DFT results

| compound | space group | system | measured | functional | remark | maximum zone-center phonon frequency (no LO-TO splitting) [1/cm] |
|---|---|---|---|---|---|---|
| B2 HfPt | Pm-3m | - | - | MACE-MPA-0 (machine-learned potential) | without LO-TO splitting | 64 |
| Ag1 Cd1 | Fd3̄m, No. 227 | - | - | r²SCAN | without LO-TO splitting | 133 |
| alpha-quartz SiO₂ | - | +2% (0001) biaxial strain, out-of-plane dimension fixed | unstrained SiO2 (P3221): highest zone-centre phonon = 1157 cm⁻¹ (1.5 K, infrared reflectivity fit) | PBE | without LO-TO splitting | 1145 |
| ordered SnS₀.₅Se₀.₅ | - | 2D slab | - | PBEsol | without LO-TO splitting | 272 |
| ordered Si₀.₅Ge₀.₅ | Pmma, No. 51 | biaxially strained by +0.5% in the (001) plane | Si0.5Ge0.5 (diamond-type random alloy, Fd-3m): highest zone-centre phonon = 490 cm⁻¹ (film, 300 K, Raman scattering) | PBE | without LO-TO splitting | 463 |
| Ba2 H3 N1 O6 | P6̄2m, No. 189 | biaxially strained by +2.4% in the (0001) plane | - | PBEsol | without LO-TO splitting | 3650 |
| Ag3 Al1 | Pm3̄m, No. 221 | - | - | EAM (force field) | without LO-TO splitting | 232 |
| In3 N4 Y1 | R3̄m, No. 166 | using the YSc₃N₄ cell parameters | - | MACE-MPA-0 (machine-learned potential) | without LO-TO splitting | 553 |
| Ag2PdSnO4 | I-4m2 | - | - | SevenNet-l3i5 (machine-learned potential) | without LO-TO splitting | 524 |
| PbFCl-type ZrOS | - | under uniaxial strain of -3% in the [110] direction | - | PBE | without LO-TO splitting | 595 |
| Ga1 In1 S1 Se1 | P3̄m1, No. 164 | biaxially strained by +1.2% in the (0001) plane | - | PET-MAD-S 1.6+D3(BJ) (machine-learned potential) | without LO-TO splitting | 308 |
| Pt1 S1 | P4₂/mmc, No. 131 | biaxially strained by -1.5% in the (100) plane | - | GFN1-xTB (tight binding) | without LO-TO splitting | 383 |
| Al1 O4 V1 | I4₁/a, No. 88 | - | - | PET-OMAD-S (machine-learned potential) | without LO-TO splitting | 846 |
| Au1 Ti1 | Pm3̄m, No. 221 | using the TiPt cell parameters | - | PBEsol | without LO-TO splitting | 182 |
| A15 V₃Si | - | biaxially strained by -0.5% in the (111) plane | - | r²SCAN | without LO-TO splitting | 359 |
| BaCaO2 | P-6m2 | - | - | rigid-ion Morse (force field) | without LO-TO splitting | 556 |